Calculations on stannite Cu2ZnGeSe4 with SG4 (remark: without LO-TO splitting) yield a highest zone-center phonon frequency of 264 cm-1.

Calculations on BaEu4Na (P4/mmm, No. 123) with r²SCAN (remark: without LO-TO splitting) yield a highest zone-center phonon frequency of 122 cm-1.

In the lab, Si0.5Ge0.5 (diamond-type random alloy, Fd-3m) shows a highest zone-centre phonon of 490 cm⁻¹ (film, 300 K, Raman scattering). With r²SCAN, we obtain for zinc-blende SiGe (F-43m) (+2.4% biaxial strain in the (110) plane) (remark: without LO-TO splitting) a highest zone-center phonon frequency of 407 cm-1.

With r2SCAN+D3(BJ), we obtain for Se5S3 (P1, No. 1) (pressure: 8 GPa) (remark: without LO-TO splitting) a highest zone-center phonon frequency of 422 cm-1.

Calculations on YGeTe3 (P-31m) with rVV10 (remark: without LO-TO splitting) yield a highest zone-center phonon frequency of 265 cm-1.

With rVV10, we obtain for TeOF2 (Pca21, No. 29) (remark: without LO-TO splitting) a highest zone-center phonon frequency of 690 cm-1.

Calculations on Ca4PCl5 (C2/m, No. 12) (uniaxially strained by -1% along [100]) with r²SCAN (remark: without LO-TO splitting) yield a highest zone-center phonon frequency of 304 cm-1.

Calculations on Nb3Pd (Pm-3n, No. 223) with HSE06 (remark: doubtful: the k-mesh, or the interpolation on it, may be too coarse; without LO-TO splitting) yield a highest zone-center phonon frequency of 298 cm-1.